First-principles data

HSE06+D3 predicts that C6H6O4 (P21, monoclinic) has an a of 5.656 angstrom, a unit cell dimension b of 7.062 angstrom, a unit-cell parameter c of 7.706 angstrom, a density of 1.554 g/cm³, an average distance from each atom to its closest neighbor of 1.163 angstrom and a conventional-cell β of 99.23 °. When C6H6O4 (P21) is measured, a = 5.753, b = 7.029, c = 7.815 Å (single crystal, 173 K, single-crystal X-ray diffraction, on the paper's own axes).

rev-vdW-DF2 gives H2Ca2O3 (P-3m1) (+0.8% uniaxial strain along [11-20]) an average volume per atom of 12.0 Å^3/atom.

DFT (r2SCAN) gives CaSnS3 (Cmcm, orthorhombic) a bulk modulus B of 66 GPa.

DFT (r2SCAN) predicts that AuCu3Sn4 (C2/m) (-1.6% biaxial strain in the (100) plane) has an average volume per atom of 19.3 Å^3/atom.

DFT-LDA predicts that PtIr2Si2 (P-3m1, trigonal) has an average volume per atom of 14.3 Å^3/atom.

DFT (r2SCAN) predicts that ScRu2 (Fd-3m, cubic) has a bulk modulus B of 204 GPa.

DFT (r2SCAN) gives YSe2 (C2/m, monoclinic) (at the lattice parameters of ScSe2) a computed bandgap energy of 0.00 eV.

hybrid DFT (HSE06) gives ordered PbZnSe1.5Te0.5 (C2, monoclinic) an electron effective mass of 0.43 m0.